Crystal & Symmetry & Functional & Remark & Bulk modulus [GPa] & experiment \\
\hline
In2Al5 & R-3m & MACE-MPA-0 (machine-learned potential) & - & 53 & - \\
rock-salt BaS & - & DFT (PBE) & - & 42 & bulk modulus 39.42 GPa (powder) \\
Ni2CuAg3 & Amm2 & MACE-MPA-0 (machine-learned potential) & - & 108 & - \\
PtPdGe2 & Pmc21 & PET-OMat-S (machine-learned potential) & - & 132 & - \\
Ga3Al3As5P & Cm & GFN1-xTB (tight binding) & - & 63 & - \\
YInGaAlN4 & Cm & PET-OMAD-S (machine-learned potential) & - & 140 & - \\
BeGeAsP & Pm & PET-OMat-S (machine-learned potential) & - & 71 & - \\
ZrWN2 & P-6 & MACE-MPA-0 (machine-learned potential) & - & 249 & - \\
Li7Ag2N3 & R-3m & PET-MAD-S 1.6 (machine-learned potential) & - & 64 & - \\
Al5In3O12 & P1 & SevenNet-0 (machine-learned potential) & - & 176 & - \\
SrMgSe2 & P4/mmm & DFT (PBEsol) & - & 52 & - \\
FeNiTlS2 & I-4m2 & SevenNet-0 (machine-learned potential) & not the ground state & 37 & - \\